Simulation summary

Mn2CoAuGe2 in P-6m2 / PBEsol (remark: not the ground state) / density of states N(E) averaged over approximately E_F ± 0.2 eV 0.805 states/eV per atom / spin polarization near E_F -14.46 % / maximum local spin moment 2.912 μ_B
orthorhombic CaYAl8 in Cmmm / PBE+U / density of states N(E) averaged over approximately E_F ± 0.2 eV 0.540 states/eV per atom
BaCaNb2O6 in P4/mmm, -1% biaxial strain in the (001) plane / PBEsol / density of states N(E) averaged over approximately E_F ± 0.2 eV 0.245 states/eV per atom / strain energy 3.359 meV/atom / average of the two in-plane principal stresses (tension taken as positive) -4.123 GPa
cubic HfCo2 in Fd-3m, -0.5% (001) biaxial strain / AM05 / density of states N(E) averaged over approximately E_F ± 0.2 eV 1.340 states/eV per atom / spin polarization near E_F -2.03 % / maximum local spin moment 0.281 μ_B
1T-TiSe2 in P-3m1, -1.6% biaxial strain in the (0001) plane / r2SCAN+rVV10 / density of states N(E) averaged over approximately E_F ± 0.2 eV 0.220 states/eV per atom / average electron speed at the Fermi level 3.918 10⁵ m/s / strain energy 5.878 meV/atom / average of the two in-plane principal stresses (tension taken as positive) -2.451 GPa
trigonal Re2Cr in P-3m1, -2.4% (10-10) biaxial strain / LDA / density of states N(E) averaged over approximately E_F ± 0.2 eV 1.106 states/eV per atom / strain energy 29.00 meV/atom / average of the two in-plane principal stresses (tension taken as positive) -14.82 GPa
L12 Ni3Ge in Pm-3m / MS2 (remark: doubtful) / density of states N(E) averaged over approximately E_F ± 0.2 eV 0.526 states/eV per atom
Ni3Pd in P63/mmc / PBEsol / density of states N(E) averaged over approximately E_F ± 0.2 eV 2.063 states/eV per atom / spin polarization near E_F -82.96 % / maximum local spin moment 0.684 μ_B
monoclinic Ag2CuSn in Pm, under uniaxial strain of +1.2% in the [010] direction / LDA / density of states N(E) averaged over approximately E_F ± 0.2 eV 0.290 states/eV per atom
LaPd2 in P6/mmm, -1% biaxial strain in the (0001) plane / r2SCAN / density of states N(E) averaged over approximately E_F ± 0.2 eV 0.563 states/eV per atom / average electron speed at the Fermi level 4.542 10⁵ m/s
C15 HfMo2, under uniaxial strain of +0.5% in the [110] direction / revPBE / density of states N(E) averaged over approximately E_F ± 0.2 eV 0.528 states/eV per atom
hexagonal Pd4GeSi in P-6m2 / AM05 / density of states N(E) averaged over approximately E_F ± 0.2 eV 0.513 states/eV per atom
RuNi3Si4 in R3 / optB88-vdW / density of states N(E) averaged over approximately E_F ± 0.2 eV 0.329 states/eV per atom
cubic FeMn in Pm-3m / LDA / density of states N(E) averaged over approximately E_F ± 0.2 eV 1.202 states/eV per atom / average electron speed at the Fermi level 2.980 10⁵ m/s / spin polarization near E_F 48.52 % / maximum local spin moment 1.688 μ_B
FePt in R-3m / PBEsol / density of states N(E) averaged over approximately E_F ± 0.2 eV 0.776 states/eV per atom / average electron speed at the Fermi level 4.356 10⁵ m/s / spin polarization near E_F -49.45 % / maximum local spin moment 2.829 μ_B / energy relative to the CsCl-type phase -82.85 meV/atom; vs experiment: FePt (P4/mmm): ordered moment = 2.8 μB (for Fe)
tetragonal HfZrN2 in P4/mmm / r2SCAN / density of states N(E) averaged over approximately E_F ± 0.2 eV 0.304 states/eV per atom / average electron speed at the Fermi level 10.30 10⁵ m/s
orthorhombic CaYb in Pmmn, under uniaxial strain of -2.25% in the [100] direction, other dimensions fixed / PBEsol (remark: doubtful) / density of states N(E) averaged over approximately E_F ± 0.2 eV 1.012 states/eV per atom / strain energy 2.157 meV/atom
Ba2TiFeO6 in P4/mmm / WC / density of states N(E) averaged over approximately E_F ± 0.2 eV 0.156 states/eV per atom / spin polarization near E_F -33.27 % / maximum local spin moment 2.802 μ_B
NbW2Mo in P2/m / PBE / density of states N(E) averaged over approximately E_F ± 0.2 eV 0.425 states/eV per atom / average electron speed at the Fermi level 7.575 10⁵ m/s
orthorhombic Ta4NbN5 in Amm2, -3% (001) biaxial strain / LDA / density of states N(E) averaged over approximately E_F ± 0.2 eV 0.070 states/eV per atom
RuNiAl2 in P4/mmm, +4.5% shear strain between [100] and [001] / WC / density of states N(E) averaged over approximately E_F ± 0.2 eV 0.350 states/eV per atom / average electron speed at the Fermi level 5.276 10⁵ m/s
orthorhombic Sn5Ge in F222, -3% (001) biaxial strain / PBE / density of states N(E) averaged over approximately E_F ± 0.2 eV 0.438 states/eV per atom
tetragonal Ge3Sn in P-4m2, under uniaxial strain of +2.4% in the [110] direction / PBE / density of states N(E) averaged over approximately E_F ± 0.2 eV 0.071 states/eV per atom / strain energy 3.104 meV/atom / axial stress under uniaxial loading (tensile positive) 1.589 GPa
orthorhombic CoNiGeSi in Pmm2, +1.2% (010) biaxial strain / PBEsol / density of states N(E) averaged over approximately E_F ± 0.2 eV 0.559 states/eV per atom / average electron speed at the Fermi level 2.983 10⁵ m/s / strain energy 2.200 meV/atom / average of the two in-plane principal stresses (tension taken as positive) 2.020 GPa
rhombohedral Ru2NiCu in R3m / PBEsol / density of states N(E) averaged over approximately E_F ± 0.2 eV 1.127 states/eV per atom / average electron speed at the Fermi level 3.324 10⁵ m/s
Zr2Sn2SSe7, two-dimensional structure / PBEsol / density of states N(E) averaged over approximately E_F ± 0.2 eV 0.193 states/eV per atom
monoclinic Ga4PSb3 in Cm / PBEsol (remark: doubtful) / density of states N(E) averaged over approximately E_F ± 0.2 eV 0.040 states/eV per atom
tetragonal KFe2As2 in I4/mmm, under uniaxial strain of -4.5% in the [110] direction, other dimensions fixed / PBE / density of states N(E) averaged over approximately E_F ± 0.2 eV 0.748 states/eV per atom / spin polarization near E_F -51.73 % / maximum local spin moment 1.027 μ_B / strain energy 15.40 meV/atom / axial stress under uniaxial loading (tensile positive) -5.481 GPa
orthorhombic InGaPSb in Pmn21, in the unit cell of InGaAsSb / PBE+D3 (remark: doubtful) / density of states N(E) averaged over approximately E_F ± 0.2 eV 0.030 states/eV per atom
Pd5CuSn2 in Pmm2 / r2SCAN / density of states N(E) averaged over approximately E_F ± 0.2 eV 0.353 states/eV per atom
rhombohedral AgAu2Sb in R-3m, pressure: 4.5 GPa / optB88-vdW / density of states N(E) averaged over approximately E_F ± 0.2 eV 0.397 states/eV per atom
TaMoS4, two-dimensional structure, in the unit cell of TaMoSe4 / PBEsol / density of states N(E) averaged over approximately E_F ± 0.2 eV 0.391 states/eV per atom